Computed values

When Pb2HfTiO6 in I4mm is calculated with PBEsol (remark: without LO-TO splitting), the top optical phonon is 813 cm-1.

In experiments on unstrained C (diamond, Fd-3m), the highest zone-centre phonon is 1332 cm⁻¹ (single crystal, Raman). When carbon in Fd$\bar{3}$m, cubic (+3% biaxial strain in the (001) plane) is calculated with PBEsol (remark: without LO-TO splitting), the top optical phonon is 1256 cm-1.

We ran PET-MAD-S 1.6+D3(BJ) (machine-learned potential) on ordered In$_{0.25}$Ga$_{0.75}$Se in P3m1, trigonal (remark: without LO-TO splitting) and found that its top optical phonon is 298 cm-1.

When Pb2ZrNbO6 in P4/mmm is calculated with MACE-MPA-0 (machine-learned potential) (remark: without LO-TO splitting), the top optical phonon is 615 cm-1.

When Zn$_2$MgCd$_3$O$_6$ in P31m, trigonal is calculated with MACE-MPA-0 (machine-learned potential) (remark: without LO-TO splitting), the top optical phonon is 523 cm-1.

We ran RPBE on an isolated sheet of Pb$_3$CaI$_8$ (remark: without LO-TO splitting) and found that its top optical phonon is 158 cm-1.

When Hf$_3$TiC$_3$N in R3m, rhombohedral is calculated with SevenNet-0 (machine-learned potential) (remark: without LO-TO splitting), the top optical phonon is 672 cm-1.

When rock-salt lanthanum phosphide (-3% biaxial strain in the (001) plane) is calculated with PBE+D3(BJ) (remark: without LO-TO splitting), the top optical phonon is 231 cm-1.

When Mo$_2$WSi$_6$ in C222, orthorhombic is calculated with PBE (remark: without LO-TO splitting), the top optical phonon is 417 cm-1.

Experimentally, PbSO4 (Pnma) has a highest zone-centre phonon of 1157 cm⁻¹ (Raman). We ran PBE on lead sulfate in Pmn2$_1$, orthorhombic (remark: without LO-TO splitting) and found that its top optical phonon is 1065 cm-1.

Experimentally, unstrained ZnS (F-43m) has a highest zone-centre phonon of 278 cm⁻¹ (at 16 K, by Raman scattering). We ran PET-OMat-S+D3(BJ) (machine-learned potential) on 4H-ZnS in P63mc (+0.8% biaxial strain in the (0001) plane) (remark: without LO-TO splitting) and found that its top optical phonon is 343 cm-1.

When TiSi$_3$C$_4$ in P3m1, trigonal is calculated with PET-OMat-S (machine-learned potential) (remark: without LO-TO splitting), the top optical phonon is 846 cm-1.

When CaCd2Sb2 in P-3m1 is calculated with PBE (remark: without LO-TO splitting), the top optical phonon is 157 cm-1.

When WAg in Pm-3m (at 8 GPa) is calculated with rev-vdW-DF2 (remark: without LO-TO splitting), the top optical phonon is 173 cm-1.

When CuFe$_2$LiO$_6$ in R32, rhombohedral is calculated with MACE-MPA-0 (machine-learned potential) (remark: not the ground state; without LO-TO splitting), the top optical phonon is 497 cm-1.

When Cu$_2$Ni$_2$Mn in I4/mmm, tetragonal is calculated with PET-OMat-S (machine-learned potential) (remark: without LO-TO splitting), the top optical phonon is 271 cm-1.